chromium disilicide (space group I4/mmm) was studied in DFT-PBEsol, where its volume equals 11.6 Å³/atom. Experiment gives CrSi2 (P6422) a volume of 12.02 Å³/atom (diffraction).
Within PW91, the strontium aluminum indium nitride Sr$_6$AlInN$_6$ (space group P$\bar{6}$) is found to have a volume of 20.3 Å³/atom.
GeSi$_4$ (space group C2/m) was studied in SevenNet-l3i5 (machine-learned potential), where its volume equals 21.0 Å³/atom.
GeSn$_2$N$_4$ (space group R3m) was studied in PET-OMat-S (machine-learned potential), where its volume equals 12.5 Å³/atom.
Within DFT (r2SCAN), Li4Mn3FeAs4O16 (space group Pm) (remark: not the ground state) is found to have a volume of 11.4 Å³/atom.
Within DFT-PBEsol, Al$_5$P$_2$As$_3$ (space group I$\bar{4}$m2) is found to have a volume of 21.9 Å³/atom.
Hg5Se2Te3 (space group Imm2) was studied in DFT-PBE, where its volume equals 34.3 Å³/atom.
the palladium nickel germanide PdNiGe (space group P3m1) was studied in PET-OMat-S (machine-learned potential), where its volume equals 14.1 Å³/atom.
Within DFT-PBEsol, the indium aluminum arsenide In$_4$AlAs$_5$ (space group R3m) is found to have a volume of 27.1 Å³/atom.
Sr$_4$Nb$_2$TiPbO$_{12}$ (space group P4/mmm) was studied in MACE-MPA-0 (machine-learned potential), where its volume equals 14.5 Å³/atom.
intermetallic WMo$_6$ (space group C2/m) was studied in DFT-PBE, where its volume equals 15.9 Å³/atom.
the cadmium zinc telluride Cd$_2$ZnTe$_3$ (space group Pm) was studied in PET-OMAD-S (machine-learned potential), where its volume equals 32.0 Å³/atom.